Simulation summary

Calculations on a neutral Na interstitial in alpha-H2NNa (32-atom cell, μ_i = μ_i(pure element)) with GGA-PBEsol yield a formation energy of 0.78 eV.

Experiment gives Al12Mo (Im-3) a = 7.582 Å (cubic) and a density of 3.28 g/cm³ (pycnometric). With GGA-PBE, we obtain for Al12Mo [Im-3] a lattice constant a of 7.583 angstrom, a crystallographic density D_x of 3.196 g/cm3, a ⟨d_NN⟩ of 2.733 angstrom and a minimum atomic pair distance r_min of 2.733 angstrom.

Calculations on a neutral Ge vacancy (site 2 of 2) in MgZnGe2Sb4 [I-4] (32-atom cell, from the pure elements) with PET-OMat-S+D3(BJ) (machine-learned potential) yield a formation energy of 1.14 eV.

With GGA-PBEsol, we obtain for CdZnO2 [P3m1] an enthalpy of formation of -1.19 eV atom⁻¹.

Calculations on rock salt silver chloride (001) [Fm-3m] (film thickness 5.5 Å) with GGA-PBEsol (remark: doubtful: it includes the strain energy of another functional's geometry) yield a surface energy of 0.21 J/m^2.

Calculations on ordered Mg0.5Zn0.5O (010) [C2/m] (film thickness 4.5 Å) with SevenNet-0 (machine-learned potential) yield a surface energy of 1.91 J/m^2.

Calculations on a neutral Mo vacancy (site 2 of 2) in delta3-molybdenum mononitride (32-site supercell, μ_N at the N-rich limit) with SevenNet-l3i5 (machine-learned potential) yield a formation energy of 0.30 eV.

Calculations on a sheet of WMoSe4 [Pmmn] (2 layers) with PBE+D3(BJ) yield a ⟨d_NN⟩ of 2.533 angstrom, a distance between the outermost atomic planes of 9.760 angstrom and an average interlayer spacing of 6.396 angstrom.

With GGA-PBE, we obtain for CoNi2Si6 (100) [I4/mmm] (film thickness 3.8 Å) a vacuum work function of 4.53 eV.

With rev-vdW-DF2, we obtain for a two-dimensional structure of ordered W0.5Mo0.5SeTe [Pm] (3-layer-thick film) a ⟨d_NN⟩ of 2.604 angstrom, a distance between the outermost atomic planes of 17.74 angstrom and an average interlayer spacing of 6.979 angstrom.

Calculations on a (100) film of Hf2Pd (about 8 Å thick, with Hg for the outermost Pd) with GGA-PBEsol yield a vacuum work function of 3.52 eV.

Calculations on LaRu3SbSi (11-20) [P-6m2] (film thickness 5.7 Å) with GGA-PBEsol yield a density of states within about 0.2 eV of the Fermi energy of 1.120 states/eV per atom.

With GGA-PBEsol, we obtain for the (001) surface of Na2FeCdAs2 [P-4m2] (21.6 Å film) a ⟨d_NN⟩ of 2.773 angstrom, a slab thickness between the outermost nuclei of 19.44 angstrom and a minimum atomic pair distance r_min of 2.626 angstrom.

Calculations on Al5InN6 [R3] with r²SCAN yield a volume per atom of 11.2 Å³/atom.

Calculations on L11 CoPt (10-10) [R-3m] (film thickness 6.2 Å) with GGA-PBEsol yield a density of states within about 0.2 eV of the Fermi energy of 1.273 states/eV per atom, a spin polarisation near the Fermi level of -64.28 % and a maximum local spin moment of 1.946 μ_B.

With GGA-PBEsol, we obtain for In-site Cd (site 1 of 3) in ordered In0.5Ga0.5Sb [P1] (site fraction 1/6) a substitutional energy of 0.42 eV.

With GGA-PBE, we obtain for a neutral In-on-Sc antisite defect (site 1 of 2) in Al2InN6Sc2Y [P1] (supercell size: 36 atoms) a mean outward relaxation of the nearest neighbours around the defect of 0.070 angstrom and a maximum host-atom displacement of 0.134 angstrom.

Calculations on a sheet of MoReSe2S2 with GGA-PBEsol yield a density of states within about 0.4 eV of the Fermi energy of 0.393 states/eV per atom and a mixing enthalpy ΔH_mix with respect to MoReS4 and MoReSe4 in the same 2D structure of -2.696 meV/atom.

Calculations on ordered Ga0.25Al0.75Sb [Pm] with r²SCAN yield an enthalpy of formation of -0.24 eV atom⁻¹.

With GGA-PBE, we obtain for neutral interstitial H in C16 NiZr2 [I4/mcm] (supercell size: 24 atoms) a density of states within about 0.4 eV of the Fermi energy of 1.100 states/eV per atom.

With r2SCAN+rVV10, we obtain for N-site O (site 4 of 4) in Ge2HfN4 [Cc] (site fraction 1/16) (remark: doubtful: it includes the strain energy of another functional's geometry) a substitutional energy of -0.96 eV.

With LDA, we obtain for Al2As3Ga4P3 [Cm] (remark: doubtful: it includes the strain energy of another functional's geometry) an enthalpy of formation of -0.38 eV atom⁻¹.

With LDA, we obtain for matlockite-type ClFSr [P4/nmm] a calculated E_gap of 5.90 eV.

Calculations on Al2GaIn3N6 [Cm] with GGA-PBE yield a hole eff. mass (directional harmonic avg.) of 0.412 m_e.

With vdW-DF2, we obtain for Ge2La2SnZn6 [Amm2] a volume per atom of 22.5 Å³/atom.

With GGA-PBEsol, we obtain for ordered Al0.75Ga0.25P [P-43m] a max. Γ phonon freq. (computed cell) of 433.7 cm⁻¹ and an energy relative to the composition-weighted average of GaP and AlP in their F-43m forms of 3.120 meV/atom.

With GGA-PBEsol, we obtain for O8ScTa2Y [P2] a bulk modulus B of 133 GPa.

With r2SCAN+SOC, we obtain for the (110) surface of TaC [F-43m] (6.8 Å film) a calculated E_gap of 0.22 eV.

Calculations on Ba-site Sr in AgBaBi [P63/mmc] (site fraction 1/8) with PBE+D3(BJ) (remark: doubtful: it includes the strain energy of another functional's geometry) yield a substitutional energy of 0.18 eV.

Experiment gives InSe (gamma, layered, R3m) an optical gap of 1.9 eV (few layers, 2 layers, photoluminescence). With HSE, we obtain for a two-dimensional structure of gamma-indium monoselenide (2-layer-thick film) a calculated E_gap of 1.76 eV.

With PW91, we obtain for 4H-germanium (0001) (20.0-Å-thick slab passivated with hydrogen) a vacuum work function of 4.37 eV.

With GGA-PBEsol, we obtain for a neutral Si vacancy (site 2 of 13) in GeSi13 [R3m] (42-site supercell, μ_Si at the Si-rich limit) (remark: doubtful: it includes the strain energy of another functional's geometry) a formation energy of 3.51 eV.